DFT results

rhombohedral Ti3Ni4 (space group R-3, no. 148), under an applied pressure of 12 GPa by MEAM (force field) -> volume 12.2 Å³ per atom; vs expt.: Ti3Ni4 (R-3) at ambient pressure: volume 13.03 Å³/atom (293 K, diffraction)
B2 zinc oxide by SevenNet-0 (machine-learned potential) -> volume 9.7 Å³ per atom; vs expt.: ZnO (P63mc): volume 11.80 Å³/atom (diffraction)
SnGe5Se5Te (space group P2/m), at 1 GPa by MACE-MPA-0 (machine-learned potential) -> volume 23.8 Å³ per atom
FeNi4Cd3 (space group P4/mmm) by MACE-MPA-0 (machine-learned potential) -> volume 14.5 Å³ per atom